DFT results

Experimentally, GaP (F-43m) has a formation enthalpy of -0.5348 eV/atom (298 K, tin solution calorimetry). wurtzite GaP [#186] was studied in GGA-PBEsol (remark: doubtful: it includes the strain energy of another functional's geometry), where its formation energy equals -0.43 eV/atom. A neutral H interstitial (H_i) in cubic WO3 (cell size N_atoms = 32) was studied in GGA-PBE, where its total spin magnetic moment of the cell equals 0.990 μ_B and its largest on-site spin moment equals 0.769 μ_B. Ti substituting for Zr (Ti_Zr) (site 2 of 2) in monoclinic Zr3Ta2C5 [#12] (1/9 substitution) was studied in GGA-PBE (remark: doubtful), where its density of states within about 0.4 eV of the Fermi energy equals 0.278 states/eV per atom. The (100) surface of In3Cu5O4 [P2] (4.5 Å film) was studied in r²SCAN, where its electron affinity χ equals 3.88 eV. Within r2SCAN+D3(BJ), monoclinic Bi2Sb2SeTe5 [#12] is found to have a formation energy of -0.22 eV/atom. Within GGA-PBE, C substituting for P (C_P) in antifluorite Ir2P (1/8 substitution) is found to have a lattice parameter a of 5.564 Å, a mean distance between the dopant and its 8 nearest neighbours of 2.337 Å and a ΔV_atom/V_atom of -1.388 %. a (010)-oriented orthorhombic In2GaSb3 surface [#44] (d_slab = 13.5 Å) was studied in HSE06, where its electron affinity χ equals 3.88 eV. Zn2SnSiN4 [Pc] was studied in GGA-PBE, where its electron effective mass m* equals 0.20 m_e.